Computed values

Q: What does HSE06+D3(BJ) give for C₈H₆F₃NO (P1̄) (3 GPa)?
A: The volume is 8.5 Å³ per atom.
When C8H6F3NO (P-1) at ambient pressure is measured, the volume is 10.30 Å³/atom (150 K, diffraction).

Task: estimate the revTPSS result for Au₃Mg (I4/mmm) (uniaxial [001] strain of +2%).
Answer: density of states within about 0.2 eV of the Fermi level 0.302 states/eV per atom and mean Fermi velocity 11.27 10⁵ m/s

Task: estimate the DFT (LDA) result for tantala (P1̄).
Answer: mean electron effective mass 0.83 electron masses

Q: What does r²SCAN+D3(BJ) give for Ta2SiSeTe (P3m1) (+1% uniaxial strain along [1-100])?
A: The lattice constant a is 3.660 Å, the lattice constant c is 9.390 Å, the density is 9.147 g/cm³, the mean distance to the nearest neighbour is 2.594 Å, the shortest distance from Te to its first shell of neighbours is 2.830 Å and the longest distance from Te to its first shell of neighbours is 2.837 Å.

Q: What does DFT-r2SCAN give for CaSc2Pt3 (P4/mmm) (+1.5% uniaxial strain along [001])?
A: The mean transverse strain is -0.530 %.

Task: estimate the rev-vdW-DF2 result for LiH₂I (P2₁/m) (+1.5% biaxial strain parallel to (001)).
Answer: longest distance from H to its first shell of neighbours 0.766 Å and strain normal to the (001) plane -2.338 %

Task: estimate the DFT-r2SCAN result for ordered LaTa₀.₅Nb₀.₅O₄ (C2) (-0.8% biaxial strain parallel to (100)).
Answer: volume 13.7 Å³ per atom

Task: estimate the DFT (LDA) result for D019 Fe3Ga (P63/mmc) (spins parallel).
Answer: density of states within about 0.2 eV of the Fermi level 1.073 states/eV per atom, spin polarisation near the Fermi level 15.55 % and largest spin moment on one atom 1.767 μB
As measured, Fe3Ga (Fm-3m) has an ordered moment of 2.18 μB (for Fe, 298 K, site D).

Task: estimate the DFT-PBEsol result for ordered Ba₀.₅Sr₀.₅CuSF (P4mm).
Answer: lowest optical phonon at the zone centre (negative if imaginary) 66.11 cm⁻¹

Q: What does DFT-r2SCAN give for TaAu₃ (Fm3̄m)?
A: The volume is 17.3 Å³ per atom.

Q: What does PET-OMat-S (machine-learned potential) give for Al₄NP₂Sb (Amm2)?
A: The bulk modulus is 70 GPa.

Task: estimate the PET-OMat-S+D3(BJ) (machine-learned potential) result for NaCuHgSiS₄ (I4̄).
Answer: bulk modulus 58 GPa

Task: estimate the DFT-r2SCAN result for Zr5TaRu8Ga2 (P2/m) (+0.8% biaxial strain in the (100) plane).
Answer: density of states within about 0.4 eV of the Fermi level 0.285 states/eV per atom, energy relative to the unstrained cell 2.121 meV/atom and mean in-plane stress, positive in tension 2.586 GPa

Task: estimate the PET-MAD-S 1.6+D3(BJ) (machine-learned potential) result for C₁₂H₄P₂Se₂ (P1̄) (2 GPa).
Answer: volume 12.3 Å³ per atom

Task: estimate the GAM result for Hf₂Mn₃Ru (R3̄m).
Answer: density of states within about 0.2 eV of the Fermi level 0.679 states/eV per atom, spin polarisation near the Fermi level 35.82 % and largest spin moment on one atom 2.044 μB

Task: estimate the DFT-r2SCAN result for ordered Ge₁.₅SnSi₀.₅N₄ (Pm).
Answer: mean electron effective mass 0.24 electron masses

Q: What does DFT-r2SCAN give for Pb₅Cd₂Se₂Te₅ (R3m)?
A: The mean electron effective mass is 0.16 electron masses.

Q: What does DFT-r2SCAN give for Ba5V5O14 (P-3m1) (+1% biaxial strain in the (0001) plane)?
A: The volume is 14.7 Å³ per atom.

Task: estimate the r²SCAN+D3(BJ) result for C₁₀H₁₂N₂ (P2₁/c).
Answer: shortest distance from H to its first shell of neighbours 1.014 Å and longest distance from H to its first shell of neighbours 1.095 Å

Q: What does MGGAC give for Y₇Ir₂Te₂ (Imm2)?
A: The density of states within about 0.4 eV of the Fermi level is 0.677 states/eV per atom.

Q: What does HSE06+D3 give for C₃H₄I₂O₂ (P2₁/c) (1 GPa)?
A: The theoretical smallest direct gap is 3.792 eV.

Q: What does DFT-PBEsol give for body-centered tetragonal indium (uniaxial [001] strain of +1%) (remark: doubtful: the k-mesh, or the interpolation on it, may be too coarse)?
A: The energy relative to the unstrained cell is 0.420 meV/atom and the uniaxial stress, positive in tension is 0.481 GPa.

Task: estimate the EAM (force field) result for Co₄PtPd₄ (I4/mmm) (remark: without LO-TO splitting).
Answer: highest zone-center phonon frequency 238 cm⁻¹

Task: estimate the r²SCAN+D3(BJ) result for Pt3TeSe5 (R3).
Answer: formation energy -0.43 eV per atom

Q: What does DFT-HSE06 give for CaSn₂Bi₂ (P6₃/mmc)?
A: The theoretical band gap is 0.00 eV.

Task: estimate the PET-OMAD-S (machine-learned potential) result for In3N2P (Cmc21).
Answer: volume 18.2 Å³ per atom

Task: estimate the DFT-r2SCAN result for PtGe₄S₃Te₂ (I4mm) (remark: doubtful).
Answer: lattice constant c 29.78 Å

Q: What does DFT-r2SCAN give for Pt₂Si₃ (P3̄m1)?
A: The density of states within about 0.2 eV of the Fermi level is 0.417 states/eV per atom.

Task: estimate the DFT-PBEsol result for Co₃Fe₂Pt (P3m1).
Answer: formation energy 0.07 eV per atom

Q: What does HSE06+D3(BJ) give for C₁₆H₂₂N₂O₄S (P1) (2 GPa)?
A: The theoretical smallest direct gap is 2.103 eV and the hole mass (harmonic mean over directions) is 0.987 m_e.

Task: estimate the DFT-r2SCAN result for tin niobate (C2/c) (+1.5% biaxial strain parallel to (001)).
Answer: volume 13.3 Å³ per atom
In experiments on unstrained SnNb2O6 (C2/c), the volume is 12.87 Å³/atom (diffraction).

Q: What does DFT-r2SCAN give for Ni₉ZnSb₂ (P4/mmm)?
A: The density of states within about 0.4 eV of the Fermi level is 0.585 states/eV per atom, the spin polarisation near the Fermi level is -18.99 %, the shear modulus (Hill average) is 85.57 GPa, the Young's modulus (Hill average) is 222.8 GPa, the elastic constant C11 is 285.7 GPa and the elastic constant C12 is 133.6 GPa.